{"formula": "LiRh", "sg": "P-6m2", "xc": "PBEsol", "remark": "doubtful", "density of states within about 0.4 eV of the Fermi energy [states/eV per atom]": 0.665}
{"formula": "Sc2InAlN4", "sg": "R-3m", "xc": "r²SCAN", "conduction-band effective mass [m_0]": 0.55}
{"formula": "gallium(II) sulfide", "sg": "R-3m", "case": "sheet, 3 layers", "xc": "r²SCAN+D3(BJ)", "computed direct band gap [eV]": 2.396, "measured": "GaS (3-layer polytype, R-3m): band gap = 2.55 eV (film, room-temperature photoluminescence)"}
{"formula": "SrAl4", "case": "(100) film, about 9 Å thick", "xc": "PBEsol", "remark": "doubtful", "density of states within about 0.2 eV of the Fermi energy [states/eV per atom]": 0.411}
{"formula": "WMoO4", "sg": "Cmmm", "case": "(0 1 0) face, 3.5 Å film", "xc": "r²SCAN", "computed bandgap energy [eV]": 0.00}
{"formula": "In2AlP3", "sg": "Imm2", "case": "(0 1 0) face, 18.2 Å film", "xc": "LAK", "electron affinity [eV]": 3.86}
{"formula": "K2BiAsSnS6", "sg": "P3", "xc": "LDA", "incompressibility [GPa]": 36}
{"formula": "magnesium metavanadate", "sg": "C2/m", "case": "(0 1 0) face, 3.5 Å film", "xc": "HSEsol", "electron affinity [eV]": 4.52}